First-principles data

Q: What does PBEsol give for Y₂CuZnAs₂O₂ in P-4m2 (+0.8% isotropic strain within the (110) plane)?
A: The average volume per atom is 16.5 A^3/atom.

Q: What does r2SCAN give for ordered Ga₀.₂₅Al₀.₇₅Sb₀.₇₅As₀.₂₅ in Pmm2 (-1.5% isotropic strain within the (100) plane)?
A: The average volume per atom is 27.1 A^3/atom.

Task: estimate the PET-MAD-S 1.6 (machine-learned potential) result for CuGe₂P₃ in Imm2.
Answer: average volume per atom 19.2 A^3/atom

Q: What does MACE-MPA-0 (machine-learned potential) give for Ca3InO in Pm-3m (at 6 GPa)?
A: The average volume per atom is 21.5 A^3/atom.

Q: What does r2SCAN give for ordered In₀.₂Ga₀.₆Al₀.₂N in R3m (+1.6% isotropic strain within the (0001) plane)?
A: The average volume per atom is 12.3 A^3/atom.

Task: estimate the LDA result for Cs2PbCl2At2 in I4/mmm (at 6 GPa).
Answer: average volume per atom 34.0 A^3/atom

Task: estimate the PBEsol result for Fr₂AsOCl₄F in I4mm (-2.4% uniaxial deformation along [001]).
Answer: average volume per atom 28.4 A^3/atom

Q: What does PBEsol give for ordered Hf₀.₅Zr₀.₂₅Ti₀.₂₅O₂ in I-42m?
A: The average volume per atom is 10.7 A^3/atom.

Task: estimate the r2SCAN+D3(BJ) result for TaNb3S8 in C2/m.
Answer: average volume per atom 19.3 A^3/atom

Q: What does HSE06 give for TiMoRu₂ in Cmcm?
A: The average volume per atom is 14.3 A^3/atom.

Q: What does PBEsol give for Y₆NiPdAg₄ in C2/m?
A: The average volume per atom is 21.9 A^3/atom.

Measurements on unstrained MoTe2 (P63/mmc) find a volume of 24.96 Å³/atom (diffraction).
Task: estimate the rev-vdW-DF2 result for hexagonal molybdenum(IV) telluride (+1% isotropic strain within the (0001) plane).
Answer: average volume per atom 25.9 A^3/atom

Q: What does GFN1-xTB (tight binding) give for ordered Sn₀.₃₇₅Si₀.₁₂₅Ge₀.₅ in Amm2 (+1% isotropic strain within the (100) plane)?
A: The average volume per atom is 26.2 A^3/atom.

Task: estimate the PET-OMat-S (machine-learned potential) result for Sr₄N₂HI in R-3m.
Answer: average volume per atom 23.8 A^3/atom

Task: estimate the r2SCAN+D3(BJ) result for zirconium(IV) bromide in P2/c.
Answer: average volume per atom 32.6 A^3/atom

Task: estimate the SevenNet-0 (machine-learned potential) result for IrSbP in P2₁/c (+1.5% isotropic strain within the (001) plane).
Answer: average volume per atom 19.4 A^3/atom

Task: estimate the N12 result for magnesium germanium diarsenide in I-42d.
Answer: average volume per atom 24.2 A^3/atom

Q: What does vdW-DF-C09 give for YScAsTe in R3m?
A: The average volume per atom is 24.3 A^3/atom.

Q: What does PBEsol give for Mg₂GaBiO₆ in R3 (-4.5% isotropic strain within the (10-10) plane)?
A: The average volume per atom is 10.4 A^3/atom.

Q: What does AM05 give for Pb₃SiO₆ in R-3?
A: The average volume per atom is 12.9 A^3/atom.

Q: What does AM05 give for W₃Mn in Cmmm?
A: The average volume per atom is 14.4 A^3/atom.

Q: What does PBEsol give for Cs₂SeS₂ in Cmc2₁?
A: The average volume per atom is 33.2 A^3/atom.

Task: estimate the PET-OMAD-S (machine-learned potential) result for MgLaCu2 in Fm-3m.
Answer: average volume per atom 19.9 A^3/atom

Task: estimate the LDA result for YVS₄ in P-1 (at a pressure of 1 GPa).
Answer: average volume per atom 21.4 A^3/atom